crystal	symmetry	system	functional	remark	result	lab value
Hf4C2N	C2/m	-	DFT (r2SCAN)	-	theoretical VBM–CBM gap 0.00 eV	-
Nb2N3	Pnma	-	DFT (r2SCAN)	-	volume 10.0 Å^3/atom	-
SrRhSb	P21/c	-	r2SCAN+rVV10	-	volume 25.6 Å^3/atom	-
BaMg2Ga2N4	Cm	(010) surface	DFT (r2SCAN)	-	γ_surf 1.53 J m-2	-
Ba5Si2N6	P212121	-	DFT (r2SCAN)	-	theoretical minimum vertical gap between the valence and conduction bands 1.93 eV	-
Zn3Te2Se	Cc	-	DFT (r2SCAN)	-	net spin moment 0.00 μB per atom	-
Mg6Cu16Si7(111) surface	Fm-3m	-	RPBE	-	RPBE adsorption energy of H -0.14 eV	-
CaPdCu(112) surface	Pnma	-	DFT (r2SCAN)	-	WF 3.34 eV	-
double perovskite Pb2MgTeO6(110) surface	Fm-3m	-	band alignment (HSE06, as a correction to r2SCAN)	about 1.2 eV more on a face of like energy; the crystal distorts in a learned potential	HSE06 electron injection barrier from cubic SiC 1.59 eV	-
Mg8Al8AsO8N7	P1	-	hybrid DFT (HSE06)	-	volume 11.7 Å^3/atom	-
D019 Fe3Ge	-	-	DFT (r2SCAN)	-	volume 12.3 Å^3/atom	volume = 12.21 Å³/atom (diffraction)
MgGe26Te27	Fm-3m	-	HSEsol	-	theoretical VBM–CBM gap 0.51 eV	-